We ran r2SCAN+U on RbK6Mo3O13 in P-1 (remark: the magnetic order is undecided) and found that its magnetic moment per atom is 0.04 μB/atom.
When Ba2CeRuO6 in Fm-3m is calculated with HSE06 hybrid DFT, the calculated electronic band gap is 1.83 eV.
When WP12O24 in C2/m is calculated with r2SCAN meta-GGA, the V/N is 12.7 A^3/atom.
When LiMnCrO4 in P4122 is calculated with r2SCANh, the E_f is -2.31 eV atom⁻¹.
We ran the study of adsorption in HSE06 (starting from r2SCAN's structures) on a (0001)-oriented V3Ga2C2 surface in P63/mmc and found that its energy of adsorption of CO from the Heyd–Scuseria–Ernzerhof (HSE06) functional is -0.50 eV.
We ran r2SCAN meta-GGA on a (001)-oriented WMo7Re surface in C2/m (slab: large) and found that its E_ads of H2O (r2SCAN) is -0.60 eV, its E_ads of NH3 (r2SCAN) is -1.08 eV and its H2O adsorption energy minus NH3 adsorption energy with the r2SCAN meta-GGA functional is 0.48 eV.
We ran r2SCAN meta-GGA on Zn6(IO6)2(O2) in P-1 and found that its E_f is -0.90 eV atom⁻¹.
When HgHfO3 in R-3c is calculated with r2SCANh, the calculated direct gap E_g^dir is 2.66 eV, the mass per unit volume is 10.95 g/cm³ and the decomposition energy (negative if stable) is 71 meV atom⁻¹.
We ran r2SCAN meta-GGA on B1 lanthanum nitride and found that its incompressibility is 132 GPa. Measurements on it find a bulk modulus of 135.5 GPa (powder, high-pressure XRD).
When CsHf12C3N12 in C2/m is calculated with DFT (PBEsol), the rigidity modulus is 46 GPa and the E is 119 GPa.
We ran r2SCAN+rVV10 on IrN3F2 in Fdd2 and found that its V/N is 16.3 A^3/atom.
We ran r2SCAN+rVV10 on a (0001)-oriented Mg3Si2Se6 surface in P-31c and found that its E_vac − E_VBM is 5.01 eV.
When Cu12AsSe5 in P1 is calculated with DFT (PBEsol), the calculated electronic band gap is 0.00 eV.
When Zr24RuW7N48 in Cm is calculated with r2SCAN meta-GGA, the E_f is -1.33 eV atom⁻¹.
We ran r2SCAN meta-GGA on SrCe(AsO4)2 in I-4m2 and found that its E_f is -2.37 eV atom⁻¹.
When Ba3AlO3NH2 in Pnma is calculated with r2SCAN+rVV10, the E_f is -2.13 eV atom⁻¹.
We ran r2SCAN+rVV10 on a (110)-oriented Li3MgBeAl7Sb4Te8 surface in P1 and found that its surface energy σ is 0.50 J/m².
We ran r2SCAN+rVV10 on a (01-12)-oriented Si5C5H2 surface in P3m1 (remark: may be polar) and found that its surface energy σ is 2.54 J/m².
We ran r2SCAN+rVV10 on CdTe in P6422 and found that its V/N is 30.8 A^3/atom. Experiment gives CdTe (F-43m) a volume of 34.01 Å³/atom (diffraction).
When IrSbI in P-3m1 is calculated with r2SCAN+rVV10, the calculated electronic band gap is 0.80 eV.
When a (111)-oriented Ga4As2O9 surface in Cccm is calculated with r2SCAN meta-GGA, the E_vac − E_VBM is 6.46 eV.
We ran the study of doping limits (r2SCAN+rVV10, against HSE06's band edges) on tellurium disulfide in R-3m and found that its n-type Fermi-level pinning position below the conduction band edge is 0.13 eV and its VBM-referenced Fermi energy at the hole-doping limit is 0.78 eV.
We ran r2SCAN meta-GGA on a neutral O vacancy in NiV11O18 in P1 (O-rich) and found that its energy of formation is 5.23 eV.
We ran r2SCAN meta-GGA on a (210)-oriented wurtzite-derived zinc silicon nitride surface (remark: may be polar) and found that its surface energy σ is 2.31 J/m².
We ran r2SCANh on Ca7AgZn8O16 in Pmn21 and found that its calculated electronic band gap is 1.20 eV.
When a (213)-oriented V3Re4Al surface in I4/mmm is calculated with r2SCAN meta-GGA, the surface energy σ is 3.45 J/m².
When RbCa23Zr3TaO32 in Amm2 is calculated with r2SCAN meta-GGA, the V/N is 14.7 A^3/atom.
We ran r2SCAN+rVV10 on PaOI3 in C2/m and found that its E_f is -1.84 eV atom⁻¹.
We ran r2SCAN+rVV10 on NaCrP in P4/nmm and found that its incompressibility is 50 GPa.
When RhBiSb in P21/c is calculated with r2SCAN meta-GGA, the E_f is -0.37 eV atom⁻¹.
When Ni3In2Sb in P3m1 is calculated with DFT-LDA, the incompressibility is 134 GPa.
When MgHf(BO3)2 in R-3 is calculated with r2SCAN+rVV10, the rigidity modulus is 89 GPa and the E is 224 GPa.